First-principles data

According to DFT (LDA), C14 ScFe₂ (P6₃/mmc, hexagonal) (under biaxial strain of -2% in the (10-10) plane) has a N(E) within ~0.4 eV of EF of 0.910 states/eV per atom, a near-EF spin polarization of 3.04 % and a largest atomic spin magnetic moment of 1.587 μ_B.
According to DFT-PBEsol, Nb2InC (P63/mmc) (on the lattice of Hf2InC) has an avg. NN distance rNN of 2.458 angstrom and a ⟨d⟩ from the Nb site to its 3 NNs of 2.224 angstrom.
According to HSEsol, PbTiO3 (P4mm) (+3.6% biaxial strain in the (001) plane, other dimensions held) has a theoretical bandgap energy of 2.83 eV.
At the DFT-PBEsol level, Cs₂HgO₂ (I4/mmm, tetragonal) shows a volume of 28.4 A^3/atom. Experiment gives it a volume of 27.46 Å³/atom (diffraction).
According to MACE-MPA-0 (machine-learned potential), Ba₃NP (Pm-3m, cubic) has an E_form of -0.59 eV per atom.
According to PET-OMat-S (machine-learned potential), Nb₃VWC₅ (R3m, rhombohedral) has a stiffness matrix element C44 of 190.4 GPa, a ν (Hill average) of 0.267, a vL (polycrystal) of 7.620 km/s, a polycrystalline shear wave velocity of 4.296 km/s and a Debye temperature from elastic wave velocities of 644.2 K.
At the GW (G0W0 from PBE) level, HfSSe (P2₁/m, monoclinic) (under uniaxial strain of +0.8% in the [001] direction) shows a theoretical bandgap energy of 1.29 eV.
According to GW (G0W0 from PBEsol), MoSeTe (P-6m2, hexagonal) (under biaxial strain of +2.4% in the (0001) plane) has a theoretical bandgap energy of 0.63 eV.